crystal	space group	case	functional	remark	result	expt.
SnNbS4	P-3m1, No. 164	-	PBE+D3(BJ)	-	density of states within about 0.4 eV of the Fermi energy 0.310 states/eV per atom	-
ordered PbS0.8Te0.2	R-3m, No. 166	(11-20) surface plane, 8.6 Å film	GGA-PBE	-	surface energy 0.2 J m⁻²	-
ordered Ta0.5Nb0.5P	Cm, No. 8	V_Ta⁰ (site 1 of 2), 24-atom cell, from the pure elements	PET-OMAD-S (machine-learned potential)	-	formation energy E_f 3.7 eV	-
Sn3MgO4	Amm2, No. 38	sheet, 2 layers	HSE06@PBE	-	theoretical minimum direct band gap 2.598 eV	-
Al2HgSe4	C2, No. 5	Sn_Al (site 2 of 2), under +3% of biaxial strain in the (110) plane, 10% Sn	GGA-PBE	doubtful	net magnetic moment of the simulation cell (spin only) 0.906 μ_B; maximum spin magnetic moment on a single atom 0.144 μ_B	-
L10 FeNi	P4/mmm, No. 123	(101) surface plane, 8.1 Å film	EAM (force field)	-	surface energy 1.8 J m⁻²	-
AlZr2C MAX phase	P63/mmc, No. 194	-	GGA-PBEsol	-	unit-cell edge length a 3.289 Å; lattice parameter c 14.52 Å; crystallographic density D_x 5.406 g/cm³; mean nearest-neighbour (NN) spacing 2.467 Å; minimum atomic pair distance r_min 2.276 Å	a = 3.324, c = 14.571 Å (polycrystal, XRD), density = 5.3 g/cm³ (theoretical density from lattice parameters)
Ru4GeSi3	R3	Sb substituting for Si, 1 in 12	GGA-PBEsol	-	substitution energy 2.1 eV	-
Na2HfWO6	R-3	-	HSEsol	-	theoretical band gap 3.5 eV	-
Ga2AlP3O12	C2, No. 5	-	SevenNet-0 (machine-learned potential)	-	volume per atom 14 Å^3/atom	-
BiSb3S3Te3	-	Sn_Sb (site 2 of 3) in a sheet, 1 in 6	r²SCAN	doubtful: the moment doesn't fit the electron count, so bands are partly filled on this k-mesh	net magnetic moment of the simulation cell (spin only) 0.556 μ_B; maximum spin magnetic moment on a single atom 0.100 μ_B	-
Ni2Pd2PtCoFe6	Cm, No. 8	-	PET-OMat-S (machine-learned potential)	-	E_f -0.1 eV per atom	-